Calculated properties

According to PET-OMat-S (machine-learned potential), copper [No. 225] ([111] axis strained uniaxially by +2%) has a volume of 12 Å³ per atom. When unstrained Cu (Fm-3m) is measured, the volume is 11.60 Å³/atom (diffraction). According to PET-OMAD-S (machine-learned potential), 2H delafossite silver indium oxide has a volume of 15 Å³ per atom. Measurements on AgInO2 (R-3m) find a volume of 14.63 Å³/atom (diffraction). According to GGA-PBEsol, Na2Te [Fm-3m] has a volume of 32 Å³ per atom. Experimentally, Na2Te (Fm-3m) has a volume of 32.60 Å³/atom (diffraction). At the PBE+D3 level, rock-salt CaSe [Fm-3m] (+2% biaxial strain in the (001) plane) shows a volume of 27 Å³ per atom. At the r²SCAN level, D022 Ni3Ta [No. 139] shows a volume of 12 Å³ per atom. Experiment gives it a volume of 12.26 Å³/atom (diffraction). According to GGA-PBEsol, ZrNbC2 [P4/mmm] (1 + 1 superlattice) has a volume of 12 Å³ per atom. According to GGA-PBEsol, rock-salt LiCl [Fm-3m] has a volume of 16 Å³ per atom. In the lab, it shows a volume of 17.00 Å³/atom (diffraction). At the DFT-LDA level, hcp lithium metal shows a volume of 19 Å³ per atom. When Li (P63/mmc) is measured, the volume is 21.34 Å³/atom (78 K, diffraction). At the PET-OMAD-S (machine-learned potential) level, defect chalcopyrite cadmium indium telluride shows a volume of 34 Å³ per atom. Experiment gives it a volume of 34.10 Å³/atom (diffraction). According to PET-OMAD-S (machine-learned potential), rhenium [No. 225] has a volume of 15 Å³ per atom. As measured, Re (P63/mmc) has a volume of 14.71 Å³/atom (diffraction). At the GGA-PBEsol level, galena (PbS) [Fm-3m] shows a volume of 26 Å³ per atom. Experiment gives PbS (Fm-3m) a volume of 26.15 Å³/atom (diffraction). According to PBEsol+D3(BJ), B2 CdSr has a volume of 30 Å³ per atom. As measured, CdSr (Pm-3m) has a volume of 32.07 Å³/atom (diffraction). At the r²SCAN level, cubic lithium sulfide shows a volume of 15 Å³ per atom. When it is measured, the volume is 15.62 Å³/atom (diffraction). According to PBEsol+SOC, zinc-blende ZnSe [F-43m] (at 0.5 GPa) has a volume of 22 Å³ per atom. Experimentally, ZnSe (F-43m) at ambient pressure has a volume of 22.55 Å³/atom (diffraction). According to PBEsol+D3, potassium auride oxide [No. 221] (biaxially strained by -1% in the (001) plane) has a volume of 27 Å³ per atom. In experiments on unstrained K3AuO (Pm-3m), the volume is 28.78 Å³/atom (diffraction). At the PBE+D4 level, body-centered tetragonal indium (biaxially strained by +0.5% in the (110) plane) shows a volume of 26 Å³ per atom. As measured, unstrained In (I4/mmm) has a volume of 26.02 Å³/atom (diffraction). At the EAM (force field) level, Ti3W5 [No. 155] shows a volume of 17 Å³ per atom. At the GGA-PBEsol level, AgNi2Sn [Fm-3m] shows a volume of 14 Å³ per atom. At the PET-OMat-S+D3(BJ) (machine-learned potential) level, half-Heusler NiSbSc ([001] axis strained uniaxially by -1.2%) shows a volume of 18 Å³ per atom. At the GGA-PBE level, TaW7 [Im-3m] shows a volume of 16 Å³ per atom. At the rVV10 level, KS2Y [No. 166] shows a volume of 26 Å³ per atom. Experiment gives KS2Y (R-3m) a volume of 25.54 Å³/atom (293 K, diffraction). According to GGA-PBEsol, cubic perovskite KTO (biaxially strained by +1.2% in the (001) plane) has a volume of 13 Å³ per atom. Experimentally, unstrained KTaO3 (Pm-3m) has a volume of 12.69 Å³/atom (298 K, diffraction). At the GGA-PBEsol level, Al2LiPd [No. 225] shows a volume of 14 Å³ per atom. Experimentally, it has a volume of 13.81 Å³/atom (diffraction). According to PBE+D3, MgO [Fm-3m] (remark: doubtful) has a volume of 9 Å³ per atom. Measurements on it find a volume of 9.35 Å³/atom (300 K, diffraction).